At the GW (G0W0@r2SCAN) level, Hf3SnO8 (space group I-42m) shows a theoretical band gap of 5.69 eV.
At the TASK level, Sb<sub>2</sub>S<sub>2</sub>Te (space group R-3m, No. 166) ((0001) biaxial strain, ε = +1.5%) shows a theoretical band gap of 1.13 eV.
According to r2SCAN, ordered SrGa<sub>1.5</sub>Al<sub>2.5</sub> (space group P-4m2, No. 115) has a volume per atom of 21.5 Å³ per atom.
At the PBEsol level, PtTe (space group R3m, No. 160) shows a volume per atom of 22.1 Å³ per atom. Experiment gives PtTe (P63/mmc) a volume of 19.93 Å³/atom (diffraction).